First-principles data

At the r²SCAN level, BaSc<sub>2</sub>S<sub>2</sub>Se<sub>2</sub> [#66] (remark: without LO-TO splitting) shows a highest phonon wavenumber at q = 0 (without LO–TO splitting) of 383 cm^-1.

At the GGA-PBEsol level, Sc<sub>2</sub>ZrGa [#123] (remark: without LO-TO splitting) shows a highest phonon wavenumber at q = 0 (without LO–TO splitting) of 212 cm^-1.

According to HSE, Ag<sub>3</sub>ZnIn<sub>2</sub> [#123] (remark: without LO-TO splitting) has a highest phonon wavenumber at q = 0 (without LO–TO splitting) of 141 cm^-1.

According to HSEsol, CuAgIn<sub>4</sub> [#123] (remark: without LO-TO splitting) has a highest phonon wavenumber at q = 0 (without LO–TO splitting) of 171 cm^-1.

At the r²SCAN level, MoAlGe [#153] (remark: without LO-TO splitting) shows a highest phonon wavenumber at q = 0 (without LO–TO splitting) of 365 cm^-1.

According to GGA-PBEsol, MgZn2Te3 [Cmc21] (remark: without LO-TO splitting) has a highest phonon wavenumber at q = 0 (without LO–TO splitting) of 247 cm^-1.

According to HSE, Rb<sub>2</sub>PdF<sub>3</sub>Cl [#38] (shear strain of +2.25% between the [001] and [010] directions) (remark: without LO-TO splitting) has a highest phonon wavenumber at q = 0 (without LO–TO splitting) of 509 cm^-1.

According to HSE, TiGe [#63] (remark: without LO-TO splitting) has a highest phonon wavenumber at q = 0 (without LO–TO splitting) of 310 cm^-1.

At the r²SCAN level, Cd<sub>4</sub>GeS<sub>5</sub> [#139] (cell parameters taken from Cd<sub>4</sub>SnS<sub>5</sub>) (remark: without LO-TO splitting) shows a highest phonon wavenumber at q = 0 (without LO–TO splitting) of 250 cm^-1.

At the HSE level, Pb<sub>3</sub>SnO<sub>6</sub> [#148] (pressurized to 3 GPa) (remark: without LO-TO splitting) shows a highest phonon wavenumber at q = 0 (without LO–TO splitting) of 720 cm^-1.

According to MACE-MPA-0 (machine-learned potential), Mg<sub>3</sub>SnTe<sub>4</sub> [#166] (remark: without LO-TO splitting) has a highest phonon wavenumber at q = 0 (without LO–TO splitting) of 233 cm^-1.

According to optPBE-vdW, KAuSi<sub>2</sub> [#123] (remark: without LO-TO splitting) has a highest phonon wavenumber at q = 0 (without LO–TO splitting) of 690 cm^-1.

According to HSE12+SOC, Ca<sub>2</sub>Hg<sub>2</sub>SiGe [#187] (remark: without LO-TO splitting) has a highest phonon wavenumber at q = 0 (without LO–TO splitting) of 278 cm^-1.

According to r²SCAN, NbWMo4 [Cmm2] (remark: without LO-TO splitting) has a highest phonon wavenumber at q = 0 (without LO–TO splitting) of 258 cm^-1.

At the r²SCAN level, Cs<sub>3</sub>Au<sub>2</sub>Br [#123] (remark: without LO-TO splitting) shows a highest phonon wavenumber at q = 0 (without LO–TO splitting) of 90 cm^-1.

According to rVV10, VWS₃Se [P3m1] (remark: without LO-TO splitting) has a highest phonon wavenumber at q = 0 (without LO–TO splitting) of 406 cm^-1.

According to PET-OMat-S (machine-learned potential), Cu<sub>2</sub>Fe<sub>2</sub>Te<sub>3</sub>S [#5] (remark: not the ground state; doubtful: the cells may differ in a second way, such as a distortion that only some of them made, so their differences needn't come from the stated change; without LO-TO splitting) has a highest phonon wavenumber at q = 0 (without LO–TO splitting) of 375 cm^-1.

According to SOGGA11, Cd2SrS3 [Immm] (remark: without LO-TO splitting) has a highest phonon wavenumber at q = 0 (without LO–TO splitting) of 275 cm^-1.

According to PET-OMat-S (machine-learned potential), Zr<sub>3</sub>PtRh<sub>2</sub>Zn<sub>3</sub> [#189] (remark: without LO-TO splitting) has a highest phonon wavenumber at q = 0 (without LO–TO splitting) of 215 cm^-1.

At the r²SCAN level, Rb2LiScF6 [Fm-3m] (on the lattice of Rb2LiGaF6) (remark: without LO-TO splitting) shows a highest phonon wavenumber at q = 0 (without LO–TO splitting) of 519 cm^-1.

According to BLYP, CuO [#131] (cell parameters taken from AgO) (remark: without LO-TO splitting) has a highest phonon wavenumber at q = 0 (without LO–TO splitting) of 314 cm^-1. In the lab, unstrained CuO (monoclinic (tenorite), C2/c) shows a highest zone-centre phonon of 625 cm⁻¹ (powder, 300 K, Raman spectroscopy).

At the SevenNet-l3i5 (machine-learned potential) level, Hf<sub>2</sub>WN<sub>3</sub> [#139] (remark: without LO-TO splitting) shows a highest phonon wavenumber at q = 0 (without LO–TO splitting) of 578 cm^-1.

According to rVV10, MoOBr<sub>2</sub>I<sub>2</sub> [#12] (remark: without LO-TO splitting) has a highest phonon wavenumber at q = 0 (without LO–TO splitting) of 437 cm^-1.

At the GGA-PBEsol level, Au<sub>3</sub>CuAg<sub>2</sub> [#12] (remark: without LO-TO splitting) shows a highest phonon wavenumber at q = 0 (without LO–TO splitting) of 179 cm^-1.

According to SevenNet-l3i5 (machine-learned potential), BeNa<sub>2</sub>I<sub>3</sub>Br [#8] (remark: without LO-TO splitting) has a highest phonon wavenumber at q = 0 (without LO–TO splitting) of 470 cm^-1.

According to r²SCAN, 6H-ZnS [P63mc] (at 1.5 GPa) (remark: without LO-TO splitting) has a highest phonon wavenumber at q = 0 (without LO–TO splitting) of 349 cm^-1. As measured, ZnS (F-43m) at ambient pressure has a highest zone-centre phonon of 277.5 cm⁻¹ (16 K, Raman scattering).

According to BEEF-vdW, Ti<sub>3</sub>Se<sub>2</sub> [#139] (remark: without LO-TO splitting) has a highest phonon wavenumber at q = 0 (without LO–TO splitting) of 314 cm^-1.

According to GGA-PBEsol, InAlN<sub>2</sub> [#115] (pressurized to 1.5 GPa) (remark: without LO-TO splitting) has a highest phonon wavenumber at q = 0 (without LO–TO splitting) of 636 cm^-1.

At the r²SCAN level, FePdPt2 [P4/mmm] (+1.5% uniaxial strain along [110], other dimensions held) (remark: without LO-TO splitting) shows a highest phonon wavenumber at q = 0 (without LO–TO splitting) of 209 cm^-1.

At the GGA-PBEsol level, InGa<sub>6</sub>As<sub>5</sub>Sb<sub>2</sub> [#44] (pressurized to 4.5 GPa) (remark: without LO-TO splitting) shows a highest phonon wavenumber at q = 0 (without LO–TO splitting) of 277 cm^-1.

According to GGA-PBEsol, Al<sub>4</sub>GeHfO<sub>10</sub> [#38] (pressurized to 2.5 GPa) (remark: without LO-TO splitting) has a highest phonon wavenumber at q = 0 (without LO–TO splitting) of 882 cm^-1.

At the BEEF-vdW level, rock-salt NbC (ε = +2.25% along [111], all other strain components zero) (remark: without LO-TO splitting) shows a highest phonon wavenumber at q = 0 (without LO–TO splitting) of 489 cm^-1. In experiments on unstrained NbC (Fm-3m), the zone-centre TO phonon is 17 THz (zone-centre optical mode, TO and LO not distinguished).